{"compound": "monoclinic Cd2Sn3O8", "space_group": "C2/m", "system": "at 4.5 GPa", "method": "DFT (PBEsol)", "lowest zone-centre optic mode frequency (negative when imaginary) [cm-1]": 99.48, "average high-frequency dielectric constant": 4.440, "mean long-wavelength refractive index": 2.107}
{"compound": "hexagonal Ti2NbSi3", "space_group": "P-6m2", "system": "lattice fixed to that of Ti2NbAl3", "method": "vdW-DF3-opt1", "average DOS within approximately ±0.2 eV of the Fermi level [states/eV per atom]": 0.493}
{"compound": "hexagonal Zr3Au3Cu2", "space_group": "P-62m", "method": "DFT (PBEsol)", "bulk elastic modulus [GPa]": 148}
{"compound": "rhombohedral PbHg3ZnS5", "space_group": "R3m", "system": "lattice fixed to that of CdHg3ZnS5", "method": "DFT (PBEsol)", "lowest zone-centre optic mode frequency (negative when imaginary) [cm-1]": -28.30}
{"compound": "orthorhombic CsRb2KI4", "space_group": "Cmmm", "method": "PET-MAD-S 1.6 (machine-learned potential)", "bulk elastic modulus [GPa]": 10}
{"compound": "tetragonal HfTi5Fe4Ni2", "space_group": "I4/mmm", "method": "AM05", "remark": "doubtful: it includes the strain energy of another functional's geometry", "E_f [eV per atom]": -0.38}
{"compound": "GeS2", "space_group": "P3121", "system": "+1.5% biaxial strain in the (0001) plane, other dimensions held", "method": "HSE06 hybrid DFT", "remark": "without LO-TO splitting", "highest-frequency Γ mode without LO–TO splitting [cm-1]": 416}
{"compound": "tetragonal K3InBr4", "space_group": "I4/mmm", "system": "biaxially strained by +2.4% in the (001) plane", "method": "evGW@r²SCAN", "calculated minimum direct band gap [eV]": 5.005}
{"compound": "Li2PbGeSe4", "space_group": "I-42m", "method": "DFT (PBEsol)", "mh* (harmonic average over directions) [m_0]": 0.495, "shear modulus (VRH average) [GPa]": 17.51, "Young's modulus E in the Hill approximation [GPa]": 45.81, "elastic stiffness coefficient c11 [GPa]": 71.12, "elastic stiffness coefficient c12 [GPa]": 27.88}
{"compound": "tetragonal LaTaNbIr2", "space_group": "I-4m2", "method": "DFT (PBEsol)", "calculated band gap Eg [eV]": 0.00}
{"compound": "cubic Cs2NaAlF6", "space_group": "Fm-3m", "system": "+2% biaxial strain in the (001) plane, other dimensions held", "method": "PET-OMat-S (machine-learned potential)", "remark": "without LO-TO splitting", "highest-frequency Γ mode without LO–TO splitting [cm-1]": 489}
{"compound": "orthorhombic Cu2In", "space_group": "Cmcm", "method": "DFT (PBEsol)", "lowest zone-centre optic mode frequency (negative when imaginary) [cm-1]": 84.09}
{"compound": "orthorhombic PbBiO2Cl", "space_group": "Cmcm", "method": "HSEsol", "calculated minimum direct band gap [eV]": 3.016, "experiment": "optical gap = 2.45 eV (at an unstated temperature, by diffuse reflectance, on a powder)"}
{"compound": "corundum-type Mn2O3", "space_group": "R-3c", "method": "DFT (PBEsol)", "average DOS within approximately ±0.2 eV of the Fermi level [states/eV per atom]": 0.617, "spin polarization near EF [%]": -96.40, "largest local spin magnetic moment μ_spin [Bohr magnetons]": 1.776, "experiment": "Mn2O3 (Pbca): ordered moment = 3.5 μB (for Mn, 2 K, neutron powder diffraction)"}
{"compound": "rhombohedral CsAlC2O6", "space_group": "R-3", "method": "r²SCAN-L", "calculated band gap Eg [eV]": 4.85}
{"compound": "tetragonal KCuCl2", "space_group": "I-42d", "method": "r2SCAN meta-GGA", "lowest zone-centre optic mode frequency (negative when imaginary) [cm-1]": 46.79}